Compound & Space group & System & Method & Remark & Result & expt. \\
\hline
bismuth telluride Bi$_2$Te$_3$ & - & 2D form & PBE & - & IP 5.45 eV & - \\
PdSeS & Pca2$_1$ & shear strain of +1.12% between the [010] and [001] directions & PBEsol & - & energy relative to the unstrained structure 0.046 meV atom⁻¹; τ 0.067 GPa & - \\
indium thallium selenide InTlSe$_2$ & I4/mcm & under biaxial strain of -0.75% in the (001) plane & LDA & - & relative change in the (001) interplanar spacing 0.492 % & - \\
barium tin zirconium oxide BaSnZr$_2$O$_6$ & Pmm2 & - & SevenNet-l3i5 (machine-learned potential) & - & lowest zone-center optical phonon frequency (negative if imaginary) 32.65 cm^-1 & - \\
tungsten molybdenum nitride W$_2$MoN$_3$ & Imm2 & - & SevenNet-0 (machine-learned potential) & without LO-TO splitting & ω$_{max}$(Γ) 505 cm^-1 & - \\
intermetallic MoNi & P$\bar{6}$m2 & - & EAM (force field) & without LO-TO splitting & ω$_{max}$(Γ) 237 cm^-1 & - \\
barium lead hafnium oxide BaPbHf$_2$O$_6$ & P4/mmm & -4.5% equibiaxial strain in (001), other strain components zero & TPSS & - & calculated E$_g$^dir 3.662 eV & - \\
4H-SiC & - & starting from P63mc structure 2 & PBEsol & - & energy per atom referenced to the P3m1 structure -0.36 meV atom⁻¹ & - \\
iron cobalt sulfide FeCo$_3$S$_8$ & R$\bar{3}$ & +2% equibiaxial strain in (0001), other strain components zero & PBE & doubtful & energy relative to the unstrained structure 9.546 meV atom⁻¹ & - \\
strontium scandium tantalum oxide Sr$_2$ScTaO$_6$ & C2/c & under biaxial strain of +0.5% in the (001) plane & PBEsol & - & energy relative to the unstrained structure 0.537 meV atom⁻¹; direction-averaged in-plane stress σ$_{ip}$ (positive for tension) 1.407 GPa & - \\
TiAlC2 & P4/mmm & - & rev-vdW-DF2 & without LO-TO splitting & ω$_{max}$(Γ) 602 cm^-1 & - \\
rubidium tin sulfide Rb$_4$SnS$_4$ & P$\bar{4}$3m & - & PET-MAD-S 1.6 (machine-learned potential) & - & formation energy -1.17 eV/atom & - \\
KAg$_2$PS$_4$ & I$\bar{4}$2m & - & MACE-MPA-0 (machine-learned potential) & - & formation energy -0.49 eV/atom & - \\
intermetallic TiAl & P4/nmm & uniaxial strain ε = -1.5% along [100] & r2SCAN & - & density of states within about 0.2 eV of the Fermi energy 0.895 states/eV per atom; mean carrier speed at the Fermi energy 2.631 10⁵ m/s; energy relative to the unstrained structure 2.048 meV atom⁻¹; applied uniaxial stress (σ > 0 for tension) -2.587 GPa & - \\
intermetallic MgAl$_3$ & Cmmm & under biaxial strain of -1.5% in the (001) plane & PBEsol & - & lowest zone-center optical phonon frequency (negative if imaginary) 128.0 cm^-1 & - \\
TlGaSSe & P$\bar{6}$m2 & - & HSE06 & - & calculated E$_g$^dir 0.851 eV & - \\
Pb5STe4 & I4/mmm & -1% biaxial strain in the (001) plane & AM05 & - & electron band mass 0.17 m0 & - \\
lanthanum yttrium aluminum oxide LaYAl$_2$O$_6$ & I$\bar{4}$2m & -3% equibiaxial strain in (001), other strain components zero & optB86b-vdW & doubtful & hole effective mass (harmonic mean over directions) 0.989 m0 & - \\
kesterite Cu$_2$NiSnSe$_4$ & - & under biaxial strain of +0.5% in the (110) plane & PBEsol & - & cell volume per atom 21.5 Å3/atom & - \\
Zr$_6$BSn$_2$ & P$\bar{6}$2m & - & PBE & - & volumetric mass density 7.014 g/cm³; average distance from each atom to its closest neighbor 2.797 Å; cell length a 7.675 Å; lattice parameter c 3.693 Å; mean radius of the first coordination shell around the zirconium site 2.988 Å & - \\
Au3Ga & Pm-3m & - & PBEsol & - & volumetric mass density 16.39 g/cm³; average distance from each atom to its closest neighbor 2.871 Å; cell length a 4.060 Å; average Ga-site bond length (12 nearest neighbors) 2.871 Å & - \\
intermetallic Sr$_4$PdPb & Pmn2$_1$ & uniaxial strain ε = -2.4% along [010] & PBE & - & calculated E$_g$ 0.00 eV & - \\
V$_4$MoCAs$_4$ & P3m1 & - & PBEsol & - & density of states within about 0.2 eV of the Fermi energy 0.479 states/eV per atom & - \\
MnP-type NiSi & Pnma & shear strain of +6.75% between the [100] and [001] directions & PBE & - & energy relative to the unstrained structure 22.75 meV atom⁻¹; τ 8.748 GPa & - \\
Hf$_2$S$_2$SeTe & Pm & uniaxial strain ε = -1.5% along [010] & PBEsol & doubtful: the average over energy may be far from the value at the Fermi level itself, and can even change the other way & density of states within about 0.4 eV of the Fermi energy 0.343 states/eV per atom & - \\
V$_2$CN & P4/mmm & in the unit cell of Ti$_2$CN & PBE & - & calculated E$_g$ 0.00 eV & - \\
lead titanium tin oxide Pb$_2$TiSnO$_6$ & P4/mmm & - & PBE & - & isotropic shear modulus μ (Hill approximation) 83.23 GPa; E$_{VRH}$ 212.5 GPa; elastic constant C$_{11}$ 274.8 GPa; elastic constant C$_{12}$ 102.3 GPa; elastic constant C$_{13}$ 103.7 GPa & - \\
scandium indium nitride ScInN$_2$ & P4/mmm & uniaxial strain ε = +1% along [110] & r2SCAN & - & calculated E$_g$ 0.93 eV & - \\
SbNbAs2F2 & P-6m2 & - & LDA & - & density of states within about 0.2 eV of the Fermi energy 0.308 states/eV per atom & - \\
thortveitite-type In2Ge2O7 & C2/m & - & PET-MAD-S 1.6+D3(BJ) (machine-learned potential) & - & cell volume per atom 12.9 Å3/atom & volume = 12.73 Å³/atom (300 K, diffraction) \\
cadmium silicide Cd$_7$Si & P4/mmm & - & r2SCAN & - & cell volume per atom 21.2 Å3/atom & - \\
MgCu2-type SrAl$_2$ & - & - & PBEsol & without LO-TO splitting & ω$_{max}$(Γ) 304 cm^-1 & - \\